First-principles data

[DFT (PBEsol)] hexagonal HfNbN2 [P-6m2], ε_[11-20] = -1%, uniaxial: average volume per atom = 11 Å3/atom
[DFT (PBE)] La2O2Bi2Se3S, freestanding sheet (remark: doubtful): CBM depth below vacuum = 4.4 eV
[DFT-LDA] orthorhombic Rb2PdTe2 [Immm], (001) in-plane biaxial strain of +3%, no out-of-plane cell relaxation: strain energy = 12.71 meV/atom, average of the two in-plane principal stresses (tension taken as positive) = 2.079 GPa
[DFT-LDA] tetragonal In6AlP7 [I-4m2], (001) in-plane biaxial strain of +4.5%, no out-of-plane cell relaxation: electron band mass = 0.04 m₀
[MEAM (force field)] rock-salt TiC [Fm-3m], +1% isotropic strain within the (111) plane: average volume per atom = 11 Å3/atom; vs observed: unstrained TiC (Fm-3m): volume = 10.13 Å³/atom (diffraction)
[CHGNet 0.3.0 (machine-learned potential)] Ba2LuNbO6 [P4/mmm], P4/mmm order with 33% unlike pairs: energy relative to the ordered Fm-3m structure = 70.66 meV/atom
[DFT (PBEsol)] R8 Ge [R-3]: average volume per atom = 21 Å3/atom; vs observed: Ge (Fd-3m): volume = 22.63 Å³/atom (298 K, diffraction)
[DFT (PBEsol)] monoclinic Ge2Sn2S3Se [Pm], external pressure of 6 GPa: calculated band-gap energy = 0.0 eV
[DFT (PBEsol)] SnGeN2 [Ima2], +3% biaxial strain in the (010) plane: hole effective mass mh* harmonically averaged over directions = 0.680 m₀
[DFT (PBE)] trigonal CaMg2As2 [P-3m1], +0.8% isotropic strain within the (0001) plane: average volume per atom = 24 Å3/atom; vs observed: unstrained CaMg2As2 (P-3m1): volume = 23.26 Å³/atom (diffraction)
[DFT (PBE)] delafossite CuTaN2 [R-3m], +0.8% isotropic strain within the (10-10) plane: calculated smallest direct gap = 0.823 eV
[MACE-MPA-0 (machine-learned potential)] BaSrBi4O12 [P2/m]: shear modulus (VRH average) = 25.99 GPa, VRH Young's modulus = 68.46 GPa, Poisson's ratio (Hill) = 0.317, isotropic aggregate VP = 3.858 km/s, polycrystalline transverse sound velocity = 1.996 km/s, θD from elastic constants = 255.2 K